We ran r2SCAN on Cd substituting for Nb (3-fold site) in Nb4AlC3 (space group P63/mmc) (12.5% Cd) and found that its near-Fermi-level density of states (DOS, window half-width ≈ 0.4 eV) is 0.301 states/eV per atom.
When W substituting for Cr in V3Cr2 (space group I4/mmm) (1 in 10) is calculated with HSE12, the near-Fermi-level density of states (DOS, window half-width ≈ 0.4 eV) is 0.846 states/eV per atom.
We ran optB88-vdW on Hf2N3V (space group P-3m1, #164) (remark: doubtful) and found that its near-Fermi-level density of states (DOS, window half-width ≈ 0.4 eV) is 0.543 states/eV per atom.
We ran optB88-vdW on Ta replacing Al in NiAs-type AlAs (space group P63/mmc, #194) (1 in 18) and found that its near-Fermi-level density of states (DOS, window half-width ≈ 0.4 eV) is 0.241 states/eV per atom.
We ran LDA on CsCl-type AlNi and found that its near-Fermi-level density of states (DOS, window half-width ≈ 0.4 eV) is 0.416 states/eV per atom.
We ran PBEsol on NbPtSi (space group Pnma) and found that its near-Fermi-level density of states (DOS, window half-width ≈ 0.4 eV) is 0.581 states/eV per atom.
When Heusler Co2FeSi is calculated with r²SCAN+rVV10, the near-Fermi-level density of states (DOS, window half-width ≈ 0.4 eV) is 0.308 states/eV per atom, the spin polarization around the Fermi energy is -7.72 % and the maximum local spin moment is 3.126 Bohr magnetons. When Co2FeSi (Fm-3m) is measured, the ordered moment is 2.6 μB (L2_1 full Heusler, for Fe, 300 K, XMCD at L2).
When Pb replacing Al in AlTi2 (space group I4/mmm, #139) (1 in 9) is calculated with HSE06, the near-Fermi-level density of states (DOS, window half-width ≈ 0.4 eV) is 0.584 states/eV per atom.
We ran MS0 on AlInZr2 (space group I4/mmm, #139) and found that its near-Fermi-level density of states (DOS, window half-width ≈ 0.4 eV) is 0.625 states/eV per atom.
When Al replacing Co (6-fold site) in Co7Hf4Si6 (space group Im-3m, #229) (1 in 14) is calculated with r2SCAN, the near-Fermi-level density of states (DOS, window half-width ≈ 0.4 eV) is 0.563 states/eV per atom.
When a neutral Y vacancy (site 5 of 5) in LaY14Zr (space group P4/mmm) (32-atom cell) is calculated with r²SCAN+SOC, the near-Fermi-level density of states (DOS, window half-width ≈ 0.4 eV) is 1.549 states/eV per atom.
We ran PBEsol on a neutral Li-on-Mn antisite in LiCu3MnS4 (space group P-43m) (36-atom cell) (remark: doubtful: the average over energy may be far from the value at the Fermi level itself, and can even change the other way) and found that its near-Fermi-level density of states (DOS, window half-width ≈ 0.4 eV) is 0.472 states/eV per atom and its spin polarization around the Fermi energy is 53.51 %.
When AlCa4Ga2 (space group R-3m, #166) is calculated with SCAN+rVV10, the near-Fermi-level density of states (DOS, window half-width ≈ 0.4 eV) is 0.592 states/eV per atom.
When Nb replacing Ta in S8TaZr3 (space group R-3m, #166) (1 in 4) is calculated with r²SCAN+rVV10+SOC, the near-Fermi-level density of states (DOS, window half-width ≈ 0.4 eV) is 0.323 states/eV per atom.
We ran HSEsol on InNScY2 (space group P4/mmm, #123) and found that its near-Fermi-level density of states (DOS, window half-width ≈ 0.4 eV) is 0.412 states/eV per atom.
When AlGaRu4Sc2 (space group P4/mmm, #123) is calculated with r2SCAN, the near-Fermi-level density of states (DOS, window half-width ≈ 0.4 eV) is 0.956 states/eV per atom.